Relaxed structures from a DFT study of Ni on Si's site in Si2ON2 (Cmc21)

They can include metastable forms and reference structures, such as a clean host or a free molecule. Learned potentials proposed many of the starting structures, and made any amorphous part.

A periodic cell (N32NiO16Si31, charge -3, atomic moments summing to 1 μB), relaxed in r2SCAN with forces of up to 0.15 eV/Å left:
80
Lattice="8.8846 -5.5009 0 -8.8846 -5.5009 0 0 -5.5009 -9.712" pbc="T T T"
Si -2.957 -12.914 -9.691
O 4.555 -12.169 -9.665
Si 1.564 -10.222 -9.696
Si -1.618 -10.139 -9.686
Si 2.771 -7.451 -9.679
Si 7.395 -10.09 -9.65
O -4.519 -12.574 -9.464
Ni -7.061 -10.002 -9.378
O -0.023 -9.882 -9.443
O -0.072 -15.093 -9.261
N -2.625 -14.429 -8.952
N 1.94 -11.736 -8.972
N 2.547 -9.037 -8.957
N -5.689 -8.773 -9.001
N -2.023 -11.652 -8.943
N 7.032 -11.658 -8.928
N -2.543 -8.871 -8.941
N 1.74 -6.424 -8.919
Si -5.986 -9.183 -7.401
Si 1.583 -11.909 -7.301
Si -1.585 -11.812 -7.287
Si -2.913 -9.063 -7.254
Si 2.844 -9.121 -7.269
Si 5.98 -9.065 -7.273
Si 1.542 -6.362 -7.288
Si -1.55 -6.302 -7.255
O -0.019 -12.153 -7.08
O 4.424 -9.395 -6.961
O -4.417 -9.47 -6.836
O -0.027 -6.624 -6.838
N 2.439 -13.178 -6.544
N -2.505 -13.05 -6.518
N -6.856 -10.415 -6.473
N 1.96 -10.399 -6.528
N -1.912 -10.289 -6.532
N 6.902 -10.299 -6.503
N 2.446 -7.64 -6.499
N -2.517 -7.544 -6.517
Si -1.548 -10.155 -4.854
Si -6.057 -7.504 -4.887
Si 2.855 -7.471 -4.852
Si 1.594 -4.736 -4.855
Si 1.612 -10.232 -4.837
Si -2.891 -7.418 -4.844
Si 6.01 -7.399 -4.844
Si -1.574 -4.661 -4.846
O 0.028 -9.865 -4.628
O -4.474 -7.154 -4.628
O 4.434 -7.094 -4.622
O 0.008 -4.388 -4.611
N 1.921 -11.769 -4.133
N -1.963 -11.649 -4.088
N -6.392 -8.992 -4.082
N 2.541 -8.979 -4.116
N -2.457 -8.911 -4.077
N 6.422 -8.899 -4.085
N -1.994 -6.158 -4.072
N 1.923 -6.24 -4.082
Si -2.855 -9.087 -2.399
Si 2.84 -9.126 -2.393
Si 1.576 -6.363 -2.414
Si -7.291 -6.306 -2.405
Si -1.595 -6.32 -2.4
Si 7.353 -6.307 -2.412
Si 2.861 -3.596 -2.411
Si -2.865 -3.546 -2.413
O 0.011 -12.227 -2.248
O -4.434 -9.429 -2.204
O 4.462 -9.369 -2.211
O -0.021 -6.651 -2.182
N 1.913 -10.326 -1.785
N -6.393 -7.607 -1.668
N -2.533 -7.555 -1.651
N 6.44 -7.559 -1.663
N 2.551 -7.547 -1.702
N -1.954 -4.802 -1.653
N 1.927 -4.842 -1.663
N -1.907 -10.304 -1.643
Si 3.045 -7.338 -0.05
Si -2.84 -1.814 -0.002

A periodic cell (N32NiO16Si31, charge +2), relaxed in HSE06:
80
Lattice="8.8846 -5.5009 0 -8.8846 -5.5009 0 0 -5.5009 -9.712" pbc="T T T"
Ni -7.381 -10.145 -9.703
O -4.442 -12.592 -9.481
O 4.443 -12.626 -9.473
O -0.004 -9.852 -9.468
O -0.109 -15.174 -9.403
N 2.59 -14.465 -8.97
N -2.522 -14.429 -8.955
N -6.967 -11.712 -8.999
N -1.946 -11.689 -8.955
N 1.946 -11.689 -8.962
N 6.922 -11.688 -8.969
N -2.492 -8.944 -8.958
N 2.461 -8.909 -8.958
Si -1.567 -11.836 -7.282
Si 1.564 -11.841 -7.284
Si -2.845 -9.093 -7.285
Si 2.855 -9.087 -7.278
Si 6.002 -9.074 -7.26
Si -1.602 -6.331 -7.29
Si -5.98 -9.117 -7.232
Si 1.54 -6.34 -7.248
O 4.426 -9.403 -7.078
O -0.02 -6.658 -7.094
O 0.003 -12.179 -7.048
O -4.422 -9.444 -7.048
N -2.502 -13.07 -6.528
N 2.5 -13.09 -6.541
N -6.943 -10.337 -6.536
N -1.926 -10.327 -6.526
N 1.944 -10.336 -6.523
N 6.921 -10.327 -6.535
N -2.505 -7.577 -6.536
N 2.474 -7.578 -6.529
Si -1.573 -10.18 -4.852
Si 1.559 -10.179 -4.853
Si -5.991 -7.436 -4.86
Si -2.865 -7.424 -4.861
Si 2.868 -7.42 -4.854
Si 6.008 -7.429 -4.855
Si -1.579 -4.675 -4.862
Si 1.553 -4.676 -4.854
O 0 -9.87 -4.585
O -4.437 -7.097 -4.612
O 4.433 -7.116 -4.613
O -0.007 -4.343 -4.632
N -1.961 -11.687 -4.102
N 1.954 -11.691 -4.082
N -6.388 -8.943 -4.115
N -2.494 -8.933 -4.108
N 2.491 -8.942 -4.096
N 6.386 -8.937 -4.102
N -1.945 -6.183 -4.11
N 1.936 -6.185 -4.108
Si 2.883 -3.627 -2.453
Si -2.874 -9.072 -2.445
Si 2.919 -9.058 -2.444
Si -7.347 -6.413 -2.437
Si -1.573 -6.334 -2.441
Si 1.547 -6.341 -2.445
Si 7.285 -6.337 -2.438
Si -2.852 -3.593 -2.433
O -0.021 -12.134 -2.161
O -4.438 -9.412 -2.182
O 4.454 -9.414 -2.165
O -0.008 -6.673 -2.185
N 2.014 -10.383 -1.671
N -1.968 -10.329 -1.681
N -6.403 -7.617 -1.692
N -2.5 -7.572 -1.68
N 2.475 -7.59 -1.679
N 6.387 -7.584 -1.675
N -1.942 -4.831 -1.674
N 1.954 -4.847 -1.677
Si 2.912 -1.964 -0.055
Si -2.86 -7.401 -0.018
Si 2.883 -7.384 -0.037
Si -1.572 -4.683 -0.005
Si 1.548 -4.681 -0.017
Si 7.219 -4.69 -0.018
Si -2.863 -1.952 -0.008

A periodic cell (N32NiO16Si31, charge +2, net moment 2 μB), relaxed in HSE06 with forces of up to 0.12 eV/Å left:
80
Lattice="8.8846 -5.5009 0 -8.8846 -5.5009 0 0 -5.5009 -9.712" pbc="T T T"
O -4.48 -12.589 -9.47
O 4.469 -12.61 -9.511
O 0 -9.873 -9.461
O -0.274 -15.066 -9.284
N 1.947 -11.711 -8.967
N 6.91 -11.694 -8.962
N -2.484 -8.952 -8.957
N 2.474 -8.961 -8.97
N -2.604 -14.418 -8.948
N 2.572 -14.403 -8.933
N -6.953 -11.756 -8.945
N -1.956 -11.698 -8.947
Si 1.569 -11.853 -7.287
Si -1.562 -11.838 -7.271
Si -2.839 -9.094 -7.281
Si 2.845 -9.103 -7.288
Si -1.59 -6.336 -7.291
Si -5.968 -9.091 -7.23
Si 5.992 -9.083 -7.196
Si 1.565 -6.353 -7.223
O 0.003 -12.185 -7.058
O -4.412 -9.446 -7.057
O 4.426 -9.423 -7.098
O -0.006 -6.661 -7.11
N -2.495 -13.075 -6.517
N 2.507 -13.085 -6.534
N -6.92 -10.337 -6.538
N -1.92 -10.33 -6.524
N 1.937 -10.341 -6.54
N 6.931 -10.332 -6.526
N -2.491 -7.581 -6.531
N 2.502 -7.593 -6.527
Si -1.558 -10.173 -4.85
Si 1.569 -10.185 -4.868
Si -6.001 -7.435 -4.864
Si -2.868 -7.428 -4.859
Si 2.888 -7.429 -4.859
Si -1.561 -4.684 -4.851
Si 1.574 -4.683 -4.858
Si 6.026 -7.424 -4.837
O 0.011 -9.846 -4.591
O -4.438 -7.105 -4.612
O 4.453 -7.11 -4.607
O 0.008 -4.358 -4.633
N -1.934 -11.685 -4.1
N 1.929 -11.71 -4.132
N -6.381 -8.946 -4.116
N -2.496 -8.937 -4.103
N 2.516 -8.947 -4.124
N 6.399 -8.943 -4.103
N -1.939 -6.19 -4.107
N 1.946 -6.197 -4.118
Si 2.935 -9.05 -2.478
Si -7.33 -6.382 -2.481
Si 1.558 -6.35 -2.454
Si 2.86 -3.614 -2.453
Si -2.893 -9.078 -2.446
Si -1.562 -6.348 -2.442
Si 7.294 -6.332 -2.433
Si -2.84 -3.605 -2.433
O -4.459 -9.39 -2.168
O 4.467 -9.426 -2.168
O 0 -6.695 -2.191
O -0.005 -12.06 -2.141
N 2.027 -10.357 -1.737
N -2.007 -10.337 -1.672
N -6.42 -7.595 -1.689
N -2.513 -7.573 -1.679
N 2.497 -7.588 -1.692
N 6.424 -7.602 -1.678
N -1.935 -4.849 -1.671
N 1.938 -4.847 -1.687
Ni 1.406 -10.069 -0.007
Si 2.908 -7.381 -0.039
Si -2.908 -7.343 -0.042
Si -1.564 -4.687 -0.005
Si 1.551 -4.71 -0.022
Si 7.218 -4.708 -0.018
Si -2.85 -1.961 -0.017
Si 2.872 -1.999 -0.041

A periodic cell (N32NiO16Si31, charge +1, net moment 5 μB), relaxed in HSE06 with forces of up to 0.23 eV/Å left:
80
Lattice="8.8846 -5.5009 0 -8.8846 -5.5009 0 0 -5.5009 -9.712" pbc="T T T"
Si -1.566 -10.183 -9.708
Si 7.209 -10.131 -9.703
O 4.478 -12.594 -9.504
O -4.473 -12.537 -9.489
O 0.007 -9.866 -9.461
O -0.174 -15.14 -9.416
N -2.644 -14.426 -8.954
N 1.944 -11.715 -8.957
N 6.927 -11.665 -8.961
N 2.514 -8.976 -8.961
N -2.473 -8.928 -8.955
N 2.615 -14.397 -8.915
N -6.891 -11.74 -8.919
N -1.958 -11.683 -8.95
Si 1.567 -11.85 -7.278
Si -1.567 -11.838 -7.281
Si -2.82 -9.078 -7.28
Si 2.86 -9.1 -7.273
Si 5.979 -9.068 -7.267
Si -1.587 -6.304 -7.294
Si -5.954 -9.082 -7.212
Si 1.573 -6.34 -7.227
O 0.003 -12.186 -7.05
O -0.001 -6.63 -7.09
O -4.395 -9.428 -7.036
O 4.418 -9.402 -6.979
N -2.507 -13.063 -6.524
N 2.511 -13.077 -6.521
N -6.909 -10.326 -6.524
N -1.903 -10.318 -6.525
N 1.926 -10.336 -6.536
N 6.922 -10.309 -6.531
N -2.481 -7.563 -6.531
N 2.489 -7.587 -6.52
Si 1.572 -10.181 -4.863
Si -6.001 -7.429 -4.854
Si -2.86 -7.416 -4.859
Si 2.885 -7.422 -4.858
Si 6.022 -7.414 -4.852
Si -1.579 -4.667 -4.862
Si -1.559 -10.167 -4.847
Si 1.565 -4.678 -4.85
O 0.013 -9.846 -4.581
O -4.436 -7.105 -4.609
O 4.447 -7.092 -4.607
O -0.002 -4.353 -4.633
N -1.941 -11.675 -4.098
N 1.93 -11.706 -4.128
N -6.391 -8.939 -4.108
N -2.492 -8.924 -4.104
N 2.517 -8.939 -4.121
N 6.396 -8.924 -4.098
N -1.946 -6.173 -4.1
N 1.942 -6.192 -4.106
Si 2.931 -9.052 -2.474
Si -7.325 -6.385 -2.475
Si -2.884 -9.068 -2.437
Si -1.578 -6.337 -2.429
Si 1.554 -6.348 -2.44
Si 7.295 -6.305 -2.425
Si -2.834 -3.582 -2.427
Si 2.861 -3.61 -2.442
O -0.005 -12.087 -2.168
O -4.456 -9.388 -2.19
O 4.47 -9.402 -2.168
O -0.008 -6.674 -2.19
N 2.05 -10.371 -1.748
N -1.999 -10.319 -1.667
N -6.423 -7.601 -1.675
N -2.518 -7.563 -1.67
N 2.493 -7.59 -1.679
N 6.42 -7.579 -1.675
N -1.929 -4.827 -1.668
N 1.946 -4.848 -1.675
Si -2.897 -7.404 0.001
Si 2.918 -7.372 -0.029
Si 1.564 -4.702 -0.006
Ni -7.414 -4.626 -0.015
Si 2.894 -1.996 -0.024
Si -2.831 -1.925 -0.008

A periodic cell (N32NiO16Si31, net moment 4 μB), relaxed in HSE06 with forces of up to 0.22 eV/Å left:
80
Lattice="8.8846 -5.5009 0 -8.8846 -5.5009 0 0 -5.5009 -9.712" pbc="T T T"
Si -1.571 -10.183 -9.702
Si 7.24 -10.134 -9.695
Si -2.842 -7.412 -9.71
Si 2.851 -7.443 -9.707
Ni -7.373 -10.118 -9.645
O -4.475 -12.547 -9.51
O 4.483 -12.512 -9.541
O 0.005 -9.868 -9.467
O -0.167 -15.131 -9.389
N -1.963 -11.689 -8.952
N 1.952 -11.702 -8.965
N 6.95 -11.673 -8.952
N 2.526 -8.971 -8.966
N -2.492 -8.929 -8.953
N 6.238 -8.939 -8.958
N 2.66 -14.39 -8.932
N 1.904 -6.28 -8.941
Si 1.574 -11.857 -7.294
Si -1.567 -11.841 -7.285
Si -5.959 -9.088 -7.269
Si -2.842 -9.077 -7.273
Si 2.854 -9.092 -7.282
Si 5.969 -9.072 -7.272
Si -1.57 -6.311 -7.282
Si 1.562 -6.338 -7.287
O 0.002 -12.181 -7.053
O -4.398 -9.417 -6.971
O 4.412 -9.401 -6.968
O -0.009 -6.623 -6.994
N -2.504 -13.067 -6.523
N 2.509 -13.081 -6.529
N -6.905 -10.333 -6.537
N -1.909 -10.321 -6.531
N 1.93 -10.341 -6.537
N 6.908 -10.311 -6.528
N -2.481 -7.565 -6.525
N 2.466 -7.592 -6.523
Si -1.561 -10.173 -4.856
Si 1.575 -10.193 -4.869
Si -6 -7.444 -4.87
Si -2.86 -7.421 -4.856
Si 2.865 -7.423 -4.873
Si 6.012 -7.422 -4.853
Si -1.573 -4.673 -4.865
Si 1.574 -4.68 -4.876
O 0.013 -9.867 -4.584
O -4.435 -7.114 -4.608
O 4.436 -7.114 -4.61
O 0.003 -4.357 -4.637
N -1.96 -11.674 -4.097
N 1.946 -11.711 -4.129
N -6.398 -8.941 -4.104
N -2.476 -8.927 -4.1
N 2.499 -8.94 -4.116
N 6.406 -8.927 -4.096
N -1.953 -6.173 -4.095
N 1.949 -6.185 -4.106
Si 2.931 -9.032 -2.47
Si -7.318 -6.395 -2.476
Si -2.875 -9.071 -2.433
Si -1.572 -6.336 -2.425
Si 1.568 -6.334 -2.438
Si 7.293 -6.31 -2.425
Si -2.833 -3.581 -2.426
Si 2.87 -3.597 -2.439
O -0.003 -12.087 -2.196
O -4.446 -9.401 -2.206
O 4.468 -9.409 -2.186
O 0.001 -6.663 -2.196
N 2.031 -10.358 -1.737
N -1.987 -10.323 -1.668
N -6.401 -7.587 -1.683
N -2.501 -7.569 -1.668
N 2.501 -7.577 -1.683
N 6.426 -7.584 -1.667
N -1.937 -4.828 -1.664
N 1.946 -4.832 -1.676
Si -2.911 -7.416 0.001
Si 2.922 -7.406 -0.006
Si 1.577 -4.692 0.001

A periodic cell (N32NiO16Si31, charge -1, net moment 3 μB), relaxed in HSE06:
80
Lattice="8.8846 -5.5009 0 -8.8846 -5.5009 0 0 -5.5009 -9.712" pbc="T T T"
Si -1.573 -10.172 -9.703
Si 1.586 -10.199 -9.71
Ni -7.386 -10.12 -9.709
Si 7.258 -10.121 -9.684
Si -2.851 -7.4 -9.711
O -4.485 -12.538 -9.51
O 4.48 -12.493 -9.526
O 0.007 -9.871 -9.466
O -0.164 -15.099 -9.345
N -1.969 -11.682 -8.955
N 1.949 -11.707 -8.964
N 6.96 -11.668 -8.951
N 2.538 -8.978 -8.968
N 6.223 -8.936 -8.961
N -6.201 -8.907 -8.939
N -2.494 -8.918 -8.948
N 1.865 -6.295 -8.944
Si 1.582 -11.864 -7.292
Si -1.564 -11.834 -7.289
Si -5.96 -9.094 -7.289
Si -2.847 -9.072 -7.268
Si 2.848 -9.093 -7.281
Si 5.967 -9.066 -7.273
Si -1.564 -6.301 -7.279
Si 1.566 -6.34 -7.296
O 0.003 -12.178 -7.058
O 4.412 -9.394 -6.961
O -0.009 -6.608 -6.962
O -4.395 -9.412 -6.945
N -2.503 -13.06 -6.528
N 2.509 -13.093 -6.526
N -6.896 -10.339 -6.537
N -1.902 -10.314 -6.532
N 1.931 -10.346 -6.537
N 6.908 -10.303 -6.526
N -2.482 -7.556 -6.527
N 2.468 -7.593 -6.523
Si -1.549 -10.167 -4.854
Si 1.592 -10.197 -4.854
Si -6.013 -7.449 -4.863
Si -2.864 -7.418 -4.857
Si 2.872 -7.44 -4.868
Si 6.018 -7.41 -4.854
Si -1.57 -4.662 -4.862
Si 1.587 -4.695 -4.876
O 0.021 -9.857 -4.604
O -4.438 -7.124 -4.609
O 4.444 -7.095 -4.626
O 0.01 -4.367 -4.644
N -1.953 -11.665 -4.096
N 1.934 -11.724 -4.133
N -6.384 -8.958 -4.107
N -2.467 -8.92 -4.097
N 2.532 -8.95 -4.126
N 6.415 -8.912 -4.095
N -1.959 -6.165 -4.095
N 1.948 -6.2 -4.103
Si -2.867 -9.08 -2.429
Si 2.877 -9.103 -2.44
Si 1.581 -6.354 -2.429
Si -7.307 -6.34 -2.447
Si -1.575 -6.329 -2.424
Si 7.322 -6.319 -2.422
Si -2.852 -3.569 -2.424
Si 2.864 -3.597 -2.433
O -0.001 -12.173 -2.217
O -4.44 -9.407 -2.211
O 4.465 -9.381 -2.198
O -0.002 -6.655 -2.2
N 1.952 -10.342 -1.794
N -1.959 -10.322 -1.66
N -6.408 -7.603 -1.683
N -2.507 -7.567 -1.669
N 2.509 -7.586 -1.679
N 6.418 -7.571 -1.665
N -1.938 -4.819 -1.664
N 1.95 -4.845 -1.674
Si -2.925 -7.409 -0.001
Si 2.918 -7.429 -0.003
Si 2.831 -1.931 -0.003

A periodic cell (N32NiO16Si31, charge -2, net moment 2 μB), relaxed in HSE06:
80
Lattice="8.8846 -5.5009 0 -8.8846 -5.5009 0 0 -5.5009 -9.712" pbc="T T T"
Si -2.962 -12.889 -9.701
Si -1.564 -10.161 -9.691
Si -2.862 -7.387 -9.702
O 4.469 -12.493 -9.556
Si 7.254 -10.085 -9.606
O -4.513 -12.494 -9.522
O 0.021 -9.88 -9.468
O -0.248 -15.082 -9.065
N 1.944 -11.729 -8.98
N 2.574 -9.007 -8.986
N -6.194 -8.927 -8.961
N 6.135 -8.92 -8.956
N 1.796 -6.359 -8.964
N -1.982 -11.67 -8.945
N 6.916 -11.656 -8.926
N -2.483 -8.906 -8.938
Si 1.588 -11.882 -7.308
Si -1.563 -11.825 -7.283
Si -5.97 -9.112 -7.339
Si -2.853 -9.064 -7.259
Si 2.839 -9.093 -7.292
Si 5.946 -9.049 -7.26
Si -1.574 -6.284 -7.268
Si 1.542 -6.338 -7.335
O 0.002 -12.166 -7.058
O -4.396 -9.412 -6.947
O 4.399 -9.371 -6.92
O -0.029 -6.59 -6.927
N 1.936 -10.36 -6.556
N 2.511 -13.112 -6.543
N -2.497 -13.047 -6.514
N -6.883 -10.357 -6.548
N -1.902 -10.305 -6.519
N 6.873 -10.294 -6.505
N -2.484 -7.551 -6.512
N 2.444 -7.598 -6.54
Si 1.613 -10.216 -4.867
Si -6.012 -7.48 -4.887
Si 2.873 -7.45 -4.895
Si 1.597 -4.717 -4.897
Si -1.568 -4.649 -4.858
Si -1.534 -10.153 -4.844
Si -2.859 -7.411 -4.844
Si 6.026 -7.387 -4.84
O 0.018 -4.377 -4.654
O 0.04 -9.858 -4.616
O -4.439 -7.143 -4.607
O 4.446 -7.085 -4.641
N 1.921 -11.764 -4.179
N 2.568 -8.965 -4.161
N -1.958 -11.637 -4.069
N -6.365 -8.988 -4.12
N -2.434 -8.901 -4.074
N 6.447 -8.883 -4.082
N 1.943 -6.221 -4.116
N -1.972 -6.145 -4.08
Si 2.894 -9.121 -2.463
Si -7.274 -6.348 -2.476
Si -2.841 -9.074 -2.404
Si 1.589 -6.37 -2.44
Si -1.576 -6.316 -2.412
Si 7.352 -6.292 -2.394
Si 2.882 -3.614 -2.443
Si -2.827 -3.542 -2.414
O 0.022 -12.179 -2.237
O -4.415 -9.43 -2.222
O 4.495 -9.346 -2.215
O -0.003 -6.653 -2.207
N 2.01 -10.372 -1.872
N -6.395 -7.626 -1.704
N 2.511 -7.601 -1.703
N -2.514 -7.549 -1.654
N 1.961 -4.859 -1.687
N -1.924 -4.802 -1.655
N -1.904 -10.288 -1.617
N 6.444 -7.549 -1.65
Ni 1.391 -10.134 -0.071
Si 2.909 -7.476 -0.012
Si 1.605 -4.717 -0.006
Si 2.802 -1.928 -0.008

A periodic cell (N32NiO16Si31, charge -3, net moment 1 μB), relaxed in HSE06 with forces of up to 0.15 eV/Å left:
80
Lattice="8.8846 -5.5009 0 -8.8846 -5.5009 0 0 -5.5009 -9.712" pbc="T T T"
Si 2.925 -12.97 -9.709
Si -2.937 -12.944 -9.709
Si -1.583 -10.176 -9.702
Si -2.848 -7.378 -9.706
Si 2.798 -7.396 -9.711
O 4.488 -12.457 -9.56
Si 7.498 -10.129 -9.596
O -4.489 -12.546 -9.512
O 0.003 -9.885 -9.487
N 2.696 -14.414 -8.974
N -1.975 -11.692 -8.959
N 1.957 -11.705 -8.977
N 2.548 -8.985 -8.988
N 6.224 -8.97 -9.008
N -2.503 -8.922 -8.954
N 1.803 -6.327 -8.968
N 6.991 -11.694 -8.939
O -0.26 -15.083 -8.591
Si -5.982 -9.095 -7.364
Si 1.602 -11.858 -7.306
Si -1.558 -11.837 -7.296
Si -2.864 -9.07 -7.272
Si 2.854 -9.069 -7.302
Si 5.993 -9.079 -7.316
Si -1.54 -6.297 -7.274
Si 1.552 -6.311 -7.349
O 0.014 -12.119 -7.057
O 4.424 -9.35 -6.996
O -4.406 -9.392 -6.942
O -0.003 -6.604 -6.891
N -2.464 -13.081 -6.53
N 2.498 -13.099 -6.537
N -6.867 -10.343 -6.54
N -1.931 -10.325 -6.532
N 1.968 -10.341 -6.547
N 6.835 -10.34 -6.493
N -2.456 -7.573 -6.517
N 2.459 -7.579 -6.54
Si -1.545 -10.176 -4.859
Si 1.619 -10.201 -4.86
Si -6.012 -7.463 -4.885
Si -2.85 -7.433 -4.853
Si 2.87 -7.438 -4.892
Si 6.027 -7.415 -4.863
Si -1.579 -4.669 -4.864
Si 1.597 -4.697 -4.902
O 0.031 -9.876 -4.652
O 4.452 -7.093 -4.661
O 0.008 -4.378 -4.663
O -4.429 -7.149 -4.627
N 1.958 -11.733 -4.157
N -1.967 -11.661 -4.09
N -6.382 -8.963 -4.109
N -2.438 -8.925 -4.081
N 2.541 -8.938 -4.142
N 6.422 -8.91 -4.087
N -1.962 -6.169 -4.083
N 1.957 -6.195 -4.112
Si -7.307 -6.313 -2.455
Si -2.824 -9.102 -2.397
Si 2.835 -9.11 -2.427
Si -1.574 -6.325 -2.416
Si 1.602 -6.34 -2.436
Si 7.354 -6.313 -2.412
Si -2.87 -3.556 -2.419
Si 2.884 -3.576 -2.434
O 0.01 -12.27 -2.321
O -4.415 -9.412 -2.225
O 4.45 -9.374 -2.217
O 0.007 -6.628 -2.205
N 1.862 -10.307 -1.865
N -6.383 -7.582 -1.7
N -2.491 -7.567 -1.666
N 2.525 -7.561 -1.696
N 6.425 -7.563 -1.664
N -1.956 -4.816 -1.664
N 1.959 -4.826 -1.686
N -1.872 -10.309 -1.637
Ni 1.067 -10.117 -0.093
Si 1.598 -4.699 -0.005

A periodic cell (N32NiO16Si31, charge -4), relaxed in HSE06 with forces of up to 0.20 eV/Å left:
80
Lattice="8.8846 -5.5009 0 -8.8846 -5.5009 0 0 -5.5009 -9.712" pbc="T T T"
Si -2.889 -12.955 -9.702
Si 2.891 -12.944 -9.673
Si -1.592 -10.171 -9.701
Si 1.596 -10.176 -9.676
Si 7.408 -10.138 -9.654
Si -2.886 -7.385 -9.703
O -4.433 -12.596 -9.498
O 4.467 -12.44 -9.504
O -0.012 -9.86 -9.481
O -0.066 -15.198 -9.243
N 2.682 -14.398 -8.955
N -1.948 -11.694 -8.952
N 6.271 -8.969 -8.959
N 1.949 -11.672 -8.912
N 6.961 -11.697 -8.94
N 2.533 -8.968 -8.927
N -2.526 -8.927 -8.946
N 1.967 -6.268 -8.91
Si -1.55 -11.83 -7.283
Si -6.014 -9.066 -7.343
Si -2.888 -9.076 -7.263
Si 5.988 -9.076 -7.284
Si -1.54 -6.312 -7.284
Si 1.586 -6.279 -7.333
Si 1.615 -11.805 -7.227
Si 2.836 -9.064 -7.232
O 0.015 -12.104 -7.022
O 4.43 -9.342 -6.965
O -4.43 -9.38 -6.922
O 0.007 -6.603 -6.95
N -2.449 -13.082 -6.517
N 2.487 -13.081 -6.486
N -6.911 -10.303 -6.513
N -1.957 -10.33 -6.526
N 6.888 -10.327 -6.505
N -2.457 -7.575 -6.513
N 2.475 -7.54 -6.514
N 1.991 -10.327 -6.431
Si -1.516 -10.176 -4.859
Si 2.91 -7.395 -4.875
Si 6.037 -7.397 -4.85
Si 1.586 -4.681 -4.867
Si -6.03 -7.446 -4.82
Si -2.854 -7.445 -4.846
Si -1.59 -4.667 -4.847
Si 1.646 -10.169 -4.657
O 0.037 -9.818 -4.733
O 4.487 -6.973 -4.671
O -4.423 -7.167 -4.611
O -0.01 -4.369 -4.622
N 2.681 -8.886 -4.153
N -1.908 -11.675 -4.089
N -6.379 -8.971 -4.085
N -2.436 -8.938 -4.082
N 6.371 -8.921 -4.084
N -1.969 -6.174 -4.08
N 1.956 -6.177 -4.088
N 1.989 -11.738 -4.035
Si -2.828 -9.127 -2.407
Si 2.736 -9.075 -2.376
Si 7.36 -6.361 -2.399
Si -1.578 -6.331 -2.409
Si 1.604 -6.318 -2.409
Si -2.95 -3.581 -2.409
Si 2.88 -3.582 -2.41
N 1.326 -9.969 -2.34
Si -7.338 -6.196 -2.26
O -4.411 -9.444 -2.231
O 4.383 -9.417 -2.181
O 0.002 -6.59 -2.202
O -0.012 -1.348 -2.229
N -6.362 -7.618 -1.669
N -2.467 -7.599 -1.661
N 6.361 -7.583 -1.667
N 2.558 -7.489 -1.662
N -1.994 -4.828 -1.658
N -1.924 -10.361 -1.639
N 1.948 -4.815 -1.646
Ni -7.051 -4.91 -0.556
Si 2.842 -1.889 0

A periodic cell (N32NiO16Si31, charge +2, net moment 4 μB), relaxed in HSE06 with forces of up to 0.24 eV/Å left:
80
Lattice="8.8846 -5.5009 0 -8.8846 -5.5009 0 0 -5.5009 -9.712" pbc="T T T"
Si -1.56 -10.182 -9.708
Si 7.184 -10.148 -9.707
O 4.478 -12.614 -9.505
O -4.474 -12.542 -9.476
O 0.009 -9.864 -9.459
O -0.212 -15.068 -9.361
N 1.955 -11.705 -8.96
N 6.931 -11.668 -8.961
N 2.501 -8.966 -8.963
N -2.462 -8.928 -8.954
N -2.612 -14.412 -8.944
N 2.542 -14.368 -8.908
N -6.933 -11.763 -8.937
N -1.959 -11.678 -8.943
Si -1.568 -11.832 -7.273
Si 1.564 -11.845 -7.28
Si -2.823 -9.079 -7.283
Si 2.865 -9.103 -7.275
Si -1.589 -6.314 -7.287
Si -5.964 -9.083 -7.204
Si 5.99 -9.067 -7.24
Si 1.569 -6.352 -7.216
O 0.002 -12.18 -7.059
O -4.407 -9.431 -7.08
O -0.001 -6.645 -7.111
O 4.426 -9.41 -7.015
N -2.501 -13.063 -6.514
N 2.505 -13.078 -6.527
N -6.913 -10.335 -6.53
N -1.916 -10.317 -6.519
N 1.933 -10.334 -6.537
N 6.931 -10.314 -6.527
N -2.483 -7.568 -6.527
N 2.498 -7.59 -6.517
Si 1.565 -10.186 -4.867
Si -5.995 -7.432 -4.861
Si -2.859 -7.412 -4.855
Si 2.89 -7.424 -4.853
Si -1.57 -4.668 -4.856
Si 1.567 -4.678 -4.85
Si -1.56 -10.165 -4.846
Si 6.026 -7.416 -4.841
O 0.013 -9.847 -4.578
O -4.436 -7.103 -4.614
O 4.45 -7.107 -4.591
O 0.006 -4.349 -4.635
N -1.941 -11.673 -4.092
N 1.928 -11.714 -4.137
N -6.379 -8.944 -4.112
N -2.486 -8.92 -4.101
N 2.514 -8.947 -4.119
N 6.403 -8.927 -4.093
N -1.942 -6.172 -4.098
N 1.941 -6.194 -4.114
Si 2.956 -9.04 -2.482
Si -7.327 -6.405 -2.492
Si 2.875 -3.621 -2.451
Si -2.879 -9.061 -2.439
Si -1.569 -6.337 -2.43
Si 1.553 -6.346 -2.45
Si 7.295 -6.309 -2.426
Si -2.824 -3.587 -2.424
O -4.447 -9.394 -2.18
O -0.002 -6.684 -2.185
O 0.002 -12.059 -2.146
O 4.477 -9.415 -2.148
N 2.036 -10.365 -1.758
N -1.987 -10.315 -1.664
N -6.414 -7.601 -1.684
N -2.514 -7.56 -1.667
N 2.499 -7.587 -1.69
N 6.429 -7.581 -1.671
N -1.923 -4.831 -1.665
N 1.948 -4.848 -1.68
Ni 1.406 -10.132 -0.017
Si -2.89 -7.379 -0.006
Si 2.921 -7.354 -0.044
Si 1.557 -4.699 -0.015
Si 2.902 -2.005 -0.036
Si -2.828 -1.936 -0.008
